First-principles data

Task: estimate the DSH result for silver gold vanadium telluride (Ag$_{2}$AuVTe$_{4}$) [P-42m].
Answer: onset of strong absorption (10 per μm) 2.513 eV, reflectance at 589 nm 28.86 %, refractive index at 589 nm 3.322, extinction coefficient at 589 nm 0.005, refractive index at 193 nm 2.030 and extinction coefficient at 193 nm 1.136

Q: What does MACE-MPA-0 (machine-learned potential) give for scandium monosilicide [P2$_{1}$/m]?
A: The volume is 18 Å³ per atom.

Q: What does HSE06 give for the (101) surface plane of Mg-Pt compound Mg$_{5}$Pt$_{3}$ [I4/mcm] (7.0 Å film) (remark: doubtful: it includes the strain energy of another functional's geometry)?
A: The surface energy is 1.1 J/m².

Task: estimate the r²SCAN result for CsRbAg$_{6}$TeS$_{3}$ [Cm].
Answer: transverse speed of sound in a polycrystal 1.173 km/s and elastic Debye temperature 122.6 K

Task: estimate the r²SCAN result for gallium(II) oxide(001) [P4$_{1}$2$_{1}$2] (13.5 Å film).
Answer: work function 5.4 eV

Q: What does GGA-PBEsol give for In6NP3As2 [Cm]?
A: The shear modulus (Hill average) is 28.71 GPa, the Young's modulus (Hill average) is 75.36 GPa, the Poisson's ratio (Hill average) is 0.312 and the Vickers hardness (empirical estimate) is 4.336 GPa.

Task: estimate the HSEsol result for strontium hexafluorogermanate(11-20) [R-3m] (10.7 Å film).
Answer: calculated smallest direct gap 8.163 eV

Task: estimate the GGA-PBEsol result for the (100) surface plane of Rh-Pt-In compound Rh$_{2}$PtIn [I4/mmm] (6.0 Å film).
Answer: work function 5.0 eV

Q: What does r2SCAN+rVV10 give for the (001) surface plane of Lu-Ni-Al compound LuNiAl$_{2}$ [Cmcm] (10.2 Å film)?
A: The work function is 4.1 eV.

Task: estimate the GGA-PBEsol result for a neutral Ta vacancy (next to 8 Ru, 4 Ta and 2 Ti) in TiTaRu2 [Cmmm] (24-atom cell, from the pure elements).
Answer: defect formation energy 1.6 eV

Q: What does vdW-DF3-opt2 give for D022 MoNi$_{3}$(100) [I4/mmm] (7.1 Å film)?
A: The work function is 5.1 eV.

Task: estimate the LDA result for the (10-10) surface plane of scandium ruthenium phosphide (Sc$_{6}$RuP$_{2}$) [P-62m] (12.4 Å film).
Answer: work function 2.3 eV

Task: estimate the r²SCAN result for SrNiSiN [P4/nmm].
Answer: density of states within about 0.4 eV of the Fermi level 0.344 states/eV per atom

Q: What does HSE06 give for a Zr$_\text{Ta}$ center in alpha-ditantalum carbide (1 in 18)?
A: The density of states within about 0.4 eV of the Fermi level is 0.187 states/eV per atom.

Q: What does TPSS give for a Va$_\text{Cd}$ (q = 0) center (site 4 of 5) in Cd$_{5}$Hg$_{3}$Se$_{6}$Te$_{2}$ [P1] (32-atom cell, from the pure elements) (remark: doubtful: it includes the strain energy of another functional's geometry)?
A: The defect formation energy is 2.5 eV.

Task: estimate the LDA result for a two-dimensional crystal of MnPSe$_{4}$ [C2/m] (1 layer).
Answer: net moment 0.4 μB per atom

Task: estimate the GW (G₀W₀@r2SCAN) result for In3P2Sb [I-4m2].
Answer: calculated band gap 0.5 eV

Q: What does MACE-MPA-0 (machine-learned potential) give for the Mg-Pd-Al-Sn compound Mg$_{3}$PdAl$_{3}$Sn$_{2}$ [P-62m]?
A: The energy of formation is -0.3 eV per atom.

Task: estimate the HSE12s result for the (100) surface of RbNa2SbO4 [I-42m] (11.9 Å film).
Answer: ionization potential 7.6 eV

Task: estimate the sX-LDA result for cesium strontium bromide(10-11) [R-3] (13.4 Å film).
Answer: calculated smallest direct gap 4.657 eV

Q: What does BEEF-vdW give for the Fe-Pt-Zn compound FePt$_{5}$Zn$_{4}$ [P4/mmm]?
A: The net moment is 0.4 μB per atom.

Q: What does GGA-PBEsol give for niobium selenide (Nb$_{2}$Se) [C2/m]?
A: The volume is 18 Å³ per atom.
Experimentally, Nb2Se (C2/m) has a volume of 18.51 Å³/atom (diffraction).

Task: estimate the r²SCAN result for the (001) surface plane of hafnium titanium nitride (Hf$_{2}$Ti$_{2}$N$_{3}$) [C2/m] (10.1 Å film).
Answer: mean distance to the nearest neighbour 2.078 Å, distance between the film's outermost nuclei 8.490 Å and shortest distance between two atoms 1.953 Å

Q: What does HSE06 give for a B$_\text{i}$ (q = 0) center in hafnium titanium carbide (Hf$_{5}$TiC$_{6}$) [P-3m1] (36-atom cell)?
A: The density of states within about 0.4 eV of the Fermi level is 0.153 states/eV per atom.